{"compound": "AgGaSe2", "space_group": "P3m1", "method": "HSE06", "ΔHf [eV/atom]": -0.40, "experimental value": "AgGaSe2 (I-42d): formation enthalpy -239.4 kJ/mol (298 K, EMF)"}
{"compound": "YCuGa", "space_group": "C2/m", "method": "AM05", "remark": "doubtful: it includes the strain energy of another functional's geometry", "ΔHf [eV/atom]": -0.53}
{"compound": "LuTaO4", "space_group": "I41/amd", "method": "vdW-DF-C09", "average electron effective mass [m₀]": 0.51}
{"compound": "IrPt", "space_group": "Pm-3m", "method": "rev-vdW-DF2", "remark": "doubtful: it includes the strain energy of another functional's geometry", "ΔHf [eV/atom]": 0.40}
{"compound": "Nb3MoAl4", "space_group": "P-1", "method": "HSE06", "remark": "doubtful: it includes the strain energy of another functional's geometry", "ΔE vs. I4mm order [meV per atom]": 1.992}
{"compound": "SmNiO3", "space_group": "Pm-3m", "method": "PET-OMat-S (machine-learned potential)", "volume per atom [Å3/atom]": 10.9, "experimental value": "SmNiO3 (Pnma): volume 10.96 Å³/atom (diffraction)"}
{"compound": "ZnMoF6", "space_group": "R-3", "method": "MS-B86bl", "maximum spin magnetic moment on a single atom [μB]": 1.710}
{"compound": "CoNi2Ge4", "space_group": "C2/m", "method": "r2SCAN", "volume per atom [Å3/atom]": 14.0}
{"compound": "Mg2NiGa3", "space_group": "R-3m", "method": "SevenNet-l3i5 (machine-learned potential)", "ΔHf [eV/atom]": -0.26}
{"compound": "Ti2TaV3C4", "space_group": "P-3m1", "method": "HSE06", "ΔHf [eV/atom]": -0.64}
{"compound": "Ba2SrCu3As3", "space_group": "R32", "method": "HSE06", "remark": "doubtful", "calculated bandgap energy [eV]": 0.37}
{"compound": "Zr3NbAl2C2", "space_group": "P3m1", "system": "+2% biaxial strain in the (0001) plane, other dimensions held", "method": "r2SCAN", "mean NN distance [angstrom]": 2.465, "min. C–1NN distance [angstrom]": 2.242, "maximum first-shell bond length around carbon [angstrom]": 2.314}
{"compound": "MgCdCl2", "space_group": "R-3m", "method": "r2SCAN+rVV10", "volume per atom [Å3/atom]": 26.7}
{"compound": "In4P2NSb", "space_group": "Pmm2", "method": "PBEsol", "Voigt–Reuss–Hill shear modulus [GPa]": 27.92, "E_Hill [GPa]": 73.40, "ν (Hill average)": 0.315, "empirically estimated Vickers hardness [GPa]": 4.216, "longitudinal wave velocity of the polycrystalline aggregate [km/s]": 4.287, "transverse sound velocity vt of the polycrystalline aggregate [km/s]": 2.230}
{"compound": "Ga4NP2Sb", "space_group": "Pm", "method": "HSE06", "electronic density of states near the Fermi level (within about 0.2 eV) [states/eV per atom]": 0.076}
{"compound": "Li2ReCl6", "space_group": "P-31m", "system": "on the lattice of Li2ReBr6", "method": "HSE06", "net magnetization [μ_B/atom]": 0.33}